Crystal; Space group; Case; Method; Result; observed
Pb3Mg2S3Se2; R-3m, #166; +2% biaxial strain in the (10-10) plane; DFT-PBEsol; calculated direct band gap 0.809 eV; -
rock-salt yttrium nitride; -; -1.5% uniaxial strain along [001]; rSCAN; calculated direct band gap 0.894 eV; unstrained YN (Fm-3m): smallest direct gap = 1.45 eV (powder, optical absorption edge)
cadmium zinc selenide (CdZn4Se5); R3m, #160; -1.5% biaxial strain in the (0001) plane; LMBJ; calculated direct band gap 2.233 eV; Cd0.2Zn0.8Se (alloy, zincblende, F-43m): band gap = 2.37 eV (film, 300 K, spectroscopic ellipsometry)
sodium thallium bromide (NaTl3Br4); Cmmm, #65; +1% uniaxial strain along [010]; r²SCAN0+SOC; calculated direct band gap 3.325 eV; -
barium gold aluminum oxide (Ba2AuAlO4); P4/mmm, #123; -; DFT-HSE06; calculated direct band gap 3.175 eV; -
indium gallium aluminum phosphide (In2Ga3Al2P7); R3m, #160; on the lattice of In2Ga3Al2As7; HISS; calculated direct band gap 1.673 eV; -
Na2SnTeO6; R3; +1% uniaxial strain along [0001]; DD-RSH-CAM; calculated direct band gap 6.650 eV; -
Cd3S2Se; R3m, #160; -; PBE0; calculated direct band gap 2.404 eV; -
Ga4AlBN6; R3; -; DD-r²SCANH; calculated direct band gap 4.666 eV; -
cesium silver iridium chloride (Cs2AgIrCl6); P-3m1, #164; -; M06-HF; calculated direct band gap 9.845 eV; -
AlBr2I; P-1, #2; at 6 GPa; HSE06+D3; calculated direct band gap 3.874 eV; -
BaAg2SiS2Te2; C2; +1.6% biaxial strain in the (001) plane; DFT-HSE06; "calculated direct band gap 1.753 eV; strain energy 1.749 meV per atom; average in-plane stress (tensile positive) 0.616 GPa"; -